We ran r2SCAN on stannite Cu2HgGeTe4 and found that its mass per unit volume is 6.591 g/cc, its avg. NN distance r_NN is 2.613 Å, its length of lattice vector a is 6.187 Å, its c is 11.99 Å and its mean separation ⟨d⟩ between tellurium and its 4 closest neighbors is 2.657 Å. Measurements on it find a density of 6.783 g/cm³ (stannite, 300 K, X-ray) and a = 6.11 Å.
When ordered Ba0.25Sr0.5Ca0.25O (P4/mmm) is calculated with HSE06, the mass per unit volume is 4.915 g/cc, the avg. NN distance r_NN is 2.600 Å, the length of lattice vector a is 5.200 Å, the c is 5.205 Å, the mean separation ⟨d⟩ between strontium and its 6 closest neighbors is 2.601 Å and the mean separation ⟨d⟩ between barium and its 6 closest neighbors is 2.601 Å.
When Pb8 Pd7 (P2/m) is calculated with r2SCAN, the mass per unit volume is 11.96 g/cc, the avg. NN distance r_NN is 2.813 Å, the length of lattice vector a is 5.766 Å, the cell parameter along the b axis is 4.389 Å, the c is 13.42 Å and the conventional unit cell angle β is 100.7 degrees.
When Nb2SnPb3 (Fdd2) is calculated with r2SCAN, the mass per unit volume is 10.74 g/cc, the avg. NN distance r_NN is 2.944 Å, the length of lattice vector a is 5.769 Å, the cell parameter along the b axis is 10.03 Å, the c is 19.80 Å and the mean separation ⟨d⟩ between tin and its 15 closest neighbors is 3.446 Å.
When NbV3O10 (P1) is calculated with r2SCAN, the mass per unit volume is 4.481 g/cc, the avg. NN distance r_NN is 1.738 Å, the length of lattice vector a is 4.721 Å, the cell parameter along the b axis is 5.380 Å, the c is 6.497 Å and the mean separation ⟨d⟩ between niobium and its 6 closest neighbors is 2.002 Å.
When MgBe2Hg9S6Te6 (Cm) is calculated with r2SCAN, the mass per unit volume is 6.897 g/cc, the avg. NN distance r_NN is 2.488 Å, the length of lattice vector a is 7.459 Å, the cell parameter along the b axis is 12.91 Å, the c is 14.24 Å and the conventional unit cell angle β is 100.0 degrees.
When Bi1 Ga1 Hf1 Pt2 Zr1 (I-4) is calculated with HSE06, the mass per unit volume is 12.33 g/cc, the avg. NN distance r_NN is 2.676 Å, the length of lattice vector a is 6.330 Å, the c is 12.62 Å, the mean separation ⟨d⟩ between zirconium and its 10 closest neighbors is 2.995 Å and the mean separation ⟨d⟩ between hafnium and its 10 closest neighbors is 2.990 Å.
When Ag2 Ba1 Ca1 F2 S1 Te1 (Imm2) is calculated with HSE06, the mass per unit volume is 5.749 g/cc, the avg. NN distance r_NN is 2.602 Å, the length of lattice vector a is 5.981 Å, the cell parameter along the b axis is 6.038 Å, the c is 18.90 Å and the mean separation ⟨d⟩ between tellurium and its 4 closest neighbors is 2.842 Å.
We ran r2SCAN on Ba1 Mg1 O8 S1 Se1 (R3) and found that its mass per unit volume is 4.201 g/cc, its avg. NN distance r_NN is 1.717 Å, its length of lattice vector a is 4.968 Å, its c is 22.23 Å, its mean separation ⟨d⟩ between sulfur and its 4 closest neighbors is 1.478 Å and its mean separation ⟨d⟩ between selenium and its 4 closest neighbors is 1.651 Å.
When ordered Ta0.75Nb0.25Ni4Al (P-43m) is calculated with r2SCAN, the mass per unit volume is 9.603 g/cc, the avg. NN distance r_NN is 2.472 Å, the length of lattice vector a is 6.627 Å, the mean separation ⟨d⟩ between niobium and its 16 closest neighbors is 2.785 Å and the mean separation ⟨d⟩ between tantalum and its 16 closest neighbors is 2.776 Å.
We ran r2SCAN on Ni9Pb2Ge (P-3m1) and found that its mass per unit volume is 11.16 g/cc, its avg. NN distance r_NN is 2.521 Å, its length of lattice vector a is 5.229 Å, its c is 6.382 Å, its mean separation ⟨d⟩ between germanium and its 12 closest neighbors is 2.551 Å and its mean separation ⟨d⟩ between lead and its 12 closest neighbors is 2.645 Å.
We ran r²SCAN+D3(BJ) on Hf2PtS6 (C2/m) and found that its mass per unit volume is 6.504 g/cc, its avg. NN distance r_NN is 2.466 Å, its length of lattice vector a is 13.35 Å, its cell parameter along the b axis is 3.593 Å, its c is 8.252 Å and its conventional unit cell angle β is 106.2 degrees.